At the DFT-PBEsol level, Cs$_3$RhF$_6$ (space group C2/m) shows a volume of 20.9 Å³/atom.
According to r2SCAN+rVV10, Pt4ZrSTe9 (space group Cm) has a volume of 25.8 Å³/atom.
At the vdW-DF2 level, phosphorus (space group R-3m) ([0001] axis strained uniaxially by -1.2%) shows a volume of 29.4 Å³/atom. Experimentally, unstrained P (Cmce) has a volume of 19.03 Å³/atom (293 K, diffraction).
According to PET-OMat-S (machine-learned potential), Ir$_4$ZnGa$_3$ (space group R-3m) has a volume of 14.2 Å³/atom.
At the PET-OMat-S+D3(BJ) (machine-learned potential) level, H$_6$VO$_3$F$_3$ (space group R3m) (at p = 1.5 GPa) shows a volume of 9.0 Å³/atom.
According to rev-vdW-DF2, PtNb$_2$Se$_6$ (space group C2/m) (at p = 3 GPa) has a volume of 20.6 Å³/atom.
At the HSE06+D3 level, HgInTeI (space group P3m1) (+0.8% biaxial strain in the (0001) plane) shows a volume of 37.7 Å³/atom.
According to DFT-r2SCAN, IrRu$_5$ (space group Cmmm) (at p = 9 GPa) has a volume of 13.4 Å³/atom.
At the DFT (LDA) level, CrCu5 (space group Cmmm) shows a volume of 11.4 Å³/atom.
At the PET-OMat-S (machine-learned potential) level, WPt$_5$ (space group P4/mmm) (at p = 8 GPa) shows a volume of 15.2 Å³/atom.
According to PET-OMat-S (machine-learned potential), SmPtGe (space group Cmcm) has a volume of 21.1 Å³/atom.
At the DFT-r2SCAN level, NiSe2 (space group C2/m) (+3.6% biaxial strain in the (001) plane) shows a volume of 18.6 Å³/atom. Measurements on unstrained NiSe2 (Pa-3) find a volume of 17.65 Å³/atom (diffraction).
According to DFT-r2SCAN, double perovskite La$_2$ZnPtO$_6$ has a volume of 12.7 Å³/atom.
According to rVV10, C20H20F6O4PS12 (space group P-1) (at 1.5 GPa) has a volume of 10.9 Å³/atom. When C20H20F6O4PS12 (P-1) at ambient pressure is measured, the volume is 12.20 Å³/atom (293 K, diffraction).
At the DFT-HSE06 level, W$_2$Ru$_5$Co (space group Amm2) shows a volume of 13.4 Å³/atom.
According to r2SCAN+D3(BJ), Ge$_2$H$_7$N$_3$O$_2$ (space group P-1) has a volume of 10.6 Å³/atom.
According to DFT-r2SCAN, Ag$_8$SF$_6$ (space group R-3) has a volume of 15.9 Å³/atom.
According to PET-OMat-S (machine-learned potential), MgPb$_3$Se$_2$Te$_2$ (space group R3m) (-1% isotropic strain within the (10-10) plane) has a volume of 30.1 Å³/atom.
According to HSEsol, Ta$_2$Mo$_3$ (space group I4/mmm) has a volume of 16.0 Å³/atom.
According to MS0, bismuth tantalate (space group I4$_1$/amd) has a volume of 15.8 Å³/atom. In experiments on BiTaO4 (Pnna), the volume is 13.72 Å³/atom (diffraction).
According to DFT-r2SCAN, TaAs (space group Cmcm) has a volume of 17.0 Å³/atom.
According to DFT-r2SCAN, ordered Hg$_{0.75}$Mg$_{0.25}$S$_{0.5}$Se$_{0.5}$ (space group Cmm2) has a volume of 26.9 Å³/atom.
At the DFT-HSE06 level, t-hafnia shows a volume of 10.9 Å³/atom. When HfO2 (P21/c) is measured, the volume is 11.53 Å³/atom (diffraction).
According to r2SCAN+D3(BJ)-ATM, C$_5$H$_4$N$_2$O$_2$ (space group P2$_1$/m) (at p = 4 GPa) has a volume of 8.2 Å³/atom. In the lab, C5H4N2O2 (P21/m) at ambient pressure shows a volume of 10.17 Å³/atom (293 K, diffraction).